{"compound": "2H-AlN", "measured": "band gap 6.2 eV (wurtzite, 300 K, direct)", "method": "RPBE", "calculated min. direct gap [eV]": 4.288}
{"compound": "BN", "space_group": "P63/mmc, No. 194", "system": "(0001) in-plane biaxial strain of +2%, no out-of-plane cell relaxation", "measured": "BN (hexagonal (layered), P63/mmc): smallest direct gap 6.42 eV (film, 300 K, photocurrent excitation spectroscopy)", "method": "GW (G0W0@PBE)", "calculated min. direct gap [eV]": 5.054}
{"compound": "Ti2PbSrO6", "space_group": "P4mm, No. 99", "system": "at 7.5 gigapascals", "method": "HSE03", "calculated min. direct gap [eV]": 2.847}
{"compound": "ordered Ge0.4Si0.6O2", "space_group": "C2, No. 5", "method": "r²SCAN", "calculated min. direct gap [eV]": 5.420}
{"compound": "SnAsSe3", "system": "atomically thin sheet, uniaxial ΔL/L_0 = +1.2% along the in-plane direction orthogonal to a shortest lattice vector", "method": "HSE03", "calculated min. direct gap [eV]": 1.141}
{"compound": "β-GaSe", "space_group": "P63/mmc", "system": "+2.4% biaxial strain in the (0001) plane", "measured": "unstrained GaSe (P63/mmc): smallest direct gap 1.97 eV (powder, diffuse reflectance)", "method": "DFT-LDA", "calculated min. direct gap [eV]": 0.243}
{"compound": "Li2CO3", "space_group": "C2/c, No. 15", "measured": "optical gap 7.5 eV (roughly, between 7.1 and 7.6 eV by the onset's assumed shape, at 295 K, by reflection electron energy loss spectroscopy)", "method": "PBEsol+D3(BJ)", "remark": "doubtful: it relaxed to a cell whose proportions differ from the given one's by over 8%", "calculated min. direct gap [eV]": 5.165}
{"compound": "ScGa3O6", "space_group": "Cm, No. 8", "method": "GGA-PBEsol", "calculated min. direct gap [eV]": 2.440}
{"compound": "MgB2ZrO6", "space_group": "R-3, No. 148", "method": "GGA-PBE", "calculated min. direct gap [eV]": 4.303}
{"compound": "TiO2", "space_group": "P42/nmc, No. 137", "system": "at the lattice parameters of HfO2", "measured": "unstrained TiO2 (anatase, I41/amd): smallest direct gap 3.5 eV", "method": "GW (G0W0@PBE)", "calculated min. direct gap [eV]": 3.245}
{"compound": "ordered Cs0.75Rb0.25Cl", "space_group": "Cmmm, No. 65", "system": "(001) in-plane biaxial strain of +2%, no out-of-plane cell relaxation", "method": "RPBE", "calculated min. direct gap [eV]": 5.041}
{"compound": "YGaAl2O6", "space_group": "Pm", "system": "on the lattice of InGaAl2O6", "method": "RPBE", "calculated min. direct gap [eV]": 3.094}
{"compound": "anti-Ruddlesden-Popper Sr4Sb2O", "space_group": "I4/mmm, No. 139", "method": "vdW-DF2", "calculated min. direct gap [eV]": 1.393}
{"compound": "WSe2", "system": "atomically thin sheet, at the lattice parameters of WS2", "method": "GGA-PBEsol", "calculated min. direct gap [eV]": 2.088}
{"compound": "Al2Os", "space_group": "I4/mmm, No. 139", "system": "-1.6% biaxial strain parallel to (001)", "method": "HSE06+D3(BJ)+SOC", "calculated min. direct gap [eV]": 2.059}
{"compound": "spinel Ga2CdO4", "space_group": "Fd-3m, No. 227", "measured": "band gap 3.5 eV (powder, diffuse reflectance)", "method": "HSE06@PBE", "calculated min. direct gap [eV]": 3.309}